Simulation summary

Compound  Space group  System  experiment  Method  Result
stoiberite (Cu₅V₂O₁₀)  -  -  -  r2SCAN+U  largest site-resolved magnetic moment 0.70 Bohr magnetons; saturation magnetisation μ_0M_s 0.00 T; energy gain of the FM state over the most stable alternative spin configuration -9 meV per magnetic atom
LiInSi  No. 216  carriers: holes  -  PBEsol, with HSE06's band energies  full-matrix-element hole mobility along the axis where it is largest 1200 cm²/(V s); hole weighted mobility μ_w (mobility × DOS mass^(3/2)) 330 cm²/(V s); τ_m (holes) 150 fs; p-type Seebeck coefficient magnitude predicted by that model for 10¹⁸ carriers/cm³ 350 μV K⁻¹; acoustic scattering fraction of the p-type resistivity ρ_ac/ρ (nearest 5%) 20 %; m*_DOS,h (HSE06 bands) 0.41 m_e
bismuth(III) selenide  No. 12  -  Bi2Se3 (R-3m): volume = 28.38 Å³/atom (diffraction)  HSE06+D3  cell volume per atom 28.9 Å³/atom
CsBaBi₂O₆  No. 225  -  -  r2SCAN+rVV10, for the best-conducting or the mean polarisation  photon energy at which the interband ε_2 reaches 1 for the best-conducting or the mean polarization 1.70 eV; lowest plasmon resonance energy (max-conductivity or avg. polarization) 1.55 eV
HfZr2Ta2O11  C2  temperature: 300  -  HSE06 hybrid DFT  lattice thermal conductivity along the most conductive direction at room temperature from the Boltzmann transport equation with HSE06 11.47 W m-1 K-1; mean phonon thermal conductivity κ_ph at room temperature for isotopically pure material (Boltzmann transport, HSE06) 8.42 W m-1 K-1; proportion of heat-carrying phonon scattering due to 4-phonon interactions at room temperature (Peierls-Boltzmann equation, HSE06 hybrid functional) 9.2 %; phonon mean free path at 50% cumulative lattice thermal conductivity at room temperature (BTE, HSE06) 21.7 nm; lattice thermal conductivity along the a axis at room temperature from the Boltzmann transport equation with HSE06 11.11 W m-1 K-1; κ_lat along the b axis at room temperature from the phonon Boltzmann equation in HSE06 11.47 W m-1 K-1
Pt4SnGe3Te4  R3  -  -  r2SCAN+rVV10  compression modulus 122 GPa
La3InO6  Cmc21  -  -  HSE06 hybrid DFT  calculated band gap E_g 4.35 eV
MgIrH₂  No. 123  (100) surface  -  DFT (PBEsol)  electron work function 3.15 eV
Mg₃InSb₅Se₆S₆  No. 8  -  -  r2SCANh  calculated band gap E_g 2.02 eV
Lu3BiMo2O12  P-1  (100) surface  -  r2SCAN+U  E_surf 0.80 J m⁻²
boron oxyfluoride  No. 61  -  -  r2SCAN meta-GGA  modulus of rigidity 36 GPa; E 81 GPa
MgBe₁₃Te₁₄  No. 143  -  -  r2SCAN meta-GGA  compression modulus 57 GPa
ScRhO₃  No. 161  -  -  r2SCAN+rVV10  ΔE_f -2.41 eV/atom
calcium magnesium nitride  No. 164  temperature: 300  -  r2SCAN meta-GGA  lattice thermal conductivity along [001] at room temperature obtained by solving the BTE with r2SCAN force constants 13.25 W m-1 K-1
NdBiOS₂  No. 129  -  -  HSE06+D3  cell volume per atom 21.4 Å³/atom
SrHg₃Ti₄O₁₂  No. 148  (011̄2) surface  -  r2SCAN meta-GGA  E_surf 1.06 J m⁻²
Cs₂ZnPb  No. 194  (0001) surface  -  r2SCAN meta-GGA  E_surf 0.05 J m⁻²
Ta₂Ir₂InSb  No. 115  -  -  r2SCAN+rVV10  cell volume per atom 19.6 Å³/atom
RuSb₂Te  No. 14  -  -  r2SCAN meta-GGA  crystallographic density D_x 7.71 g/cm^3; E_hull (compound itself excluded from the hull) -30 meV/atom; cohesion energy 3.73 eV/atom
In₄As₃P  No. 25  -  -  r2SCAN+rVV10  cell volume per atom 27.4 Å³/atom
NbRe₄N₃  No. 187  -  -  r2SCAN meta-GGA  cell volume per atom 11.3 Å³/atom
scheelite-type sodium periodate  -  -  -  HSE06 hybrid DFT  calculated band gap E_g 3.87 eV
delafossite cuprous aluminate  No. 166  temperature: 300  -  Boltzmann equation in r2SCAN  mean phonon Γ/ω at room temperature (r2SCAN BTE) 1.96 %; relative coherence contribution to the lattice thermal conductivity at room temperature (BTE, r2SCAN) 0.25 %
BeTiN₂  No. 156  -  -  r2SCAN meta-GGA  ΔE_f -1.43 eV/atom
Rb₂TaNbO₆  No. 107  -  -  r2SCAN meta-GGA  ΔE_f -2.76 eV/atom
wurtzite aluminum antimonide  -  temperature: 900, bands: hse06, carriers: electrons, doping: 19  -  strained cells' stresses (r2SCAN)  longitudinal elastic constant c_l (input to AMSET) 98 GPa
CrMnSi₄  No. 180  -  -  r2SCAN meta-GGA  cell volume per atom 11.6 Å³/atom
Ti₃Ir₂PtBe₆  No. 71  -  -  r2SCAN meta-GGA  modulus of rigidity 92 GPa; E 238 GPa
AuGaTe2  Ibam  -  -  r2SCAN meta-GGA  cell volume per atom 30.5 Å³/atom
BaAu₂SnTe₄  No. 20  -  -  DD-RSH-CAM with spin-orbit coupling  calculated DD-RSH-CAM minimum direct gap minus fundamental gap 0.00 eV
K₃CuO₂  No. 92  -  -  r2SCAN+U  ΔE_f -1.24 eV/atom
monoclinic ScOF  P21/c  -  -  r2SCAN meta-GGA  modulus of rigidity 69 GPa; E 181 GPa